hexagonal close-packed Pd(101̄0) surface, t_film = 9.4 Å by PW91 => density of states within about 0.2 eV of the Fermi energy 1.657 states/eV per atom
α-quartz GeO₂, substitutional nitrogen impurity at the oxygen site (N(O)), 1/18 substitution by PBEsol => substitution energy 4.65 eV
CdAl₂, thin film exposing the (100) face, roughly 9 Å in thickness, a {110} face of the cubic parent, outermost cadmium substituted with indium by PBE => mean nearest-neighbour distance 2.815 Å, vertical distance between the top and bottom atoms 7.514 Å, substituent–host nearest-neighbor distance in the film 3.032 Å
rock-salt NaBr in Fm-3m, (001) surface, 5.9 Å film by HSE06@PBE => EA 1.87 eV; vs measured: NaBr (Fm-3m): electron affinity = 0.4 eV (experimental parameter quoted from the review by Poole et al.)
In2SeS in P63mc, sheet, 2 layers by PBE+D3(BJ) (remark: doubtful) => E_vac − E_VBM 5.71 eV
WTaS₄ in P6̄m2, neutral tantalum-on-tungsten antisite (Ta(W)), 24 atoms per supercell, pure elements as reference by LDA (remark: doubtful: it includes the strain energy of another functional's geometry) => energy of formation -0.73 eV
Ir₃NiGe₂Si₂ in Fmm2 by SevenNet-0 (machine-learned potential) => bulk modulus 186 GPa
MnNb, thin film exposing the (010) face, around 11 Å thick, {110} surface in the parent cubic setting by PBEsol => cell length a 3.105 Å, b 4.067 Å, mean nearest-neighbour distance 2.535 Å, vertical distance between the top and bottom atoms 9.137 Å
corundum-type In₂S₃(101̄1) surface, t_film = 8.2 Å by HSE06@PBE => E_vac − E_VBM 7.33 eV
K2NaAlAsP in Ima2 by PBEsol (remark: doubtful: it includes the strain energy of another functional's geometry) => excess enthalpy over a mechanical mixture of Ibam K₂NaAlAs₂ and Ibam K₂NaAlP₂ 1.051 meV per atom
MgZn3O4 in Pmm2, neutral Mg vacancy, under -1% of biaxial strain in the (001) plane, 32-atom cell, from the pure elements by LDA (remark: doubtful: it includes the strain energy of another functional's geometry) => energy of formation 8.89 eV
BiYO₄ in I4₁/amd, substitutional lead impurity at the yttrium site (Pb(Y)), 1/4 substitution by SevenNet-l3i5 (machine-learned potential) => substitution energy 6.83 eV